hexacelsian (BaAl2Si2O8) (P-3): calculated and measured properties

Lattice constant c
- lab: 7.84 Å (X-ray diffraction)
- calculated, PBEsol: 7.84 Å
- calculated, HSE06: 7.867 Å
- calculated, r2SCAN: 7.814 Å

Lattice constant a
- lab: 5.25 Å (X-ray diffraction)
- calculated, PBEsol: 5.294 Å
- calculated, r2SCAN: 5.301 Å
- calculated, HSE06: 5.292 Å